1. N1 Ti3 (P6₃22, hexagonal): anisotropic Eliashberg theory in PBEsol anisotropic Eliashberg Tc 0.0 K
2. As2 Pd2 Sr1 (I4/mmm, tetragonal): anisotropic Eliashberg theory in PBEsol anisotropic Eliashberg Tc 2.0 K [lab value: superconducting temperature 0.92 K (ThCr2Si2 type, collapsed tetragonal)]
3. K1 Ni2 Se2 (I4/mmm, tetragonal): anisotropic Eliashberg theory in PBEsol anisotropic Eliashberg Tc 4.2 K [lab value: superconducting temperature 0.8 K (by heat capacity, on a powder)]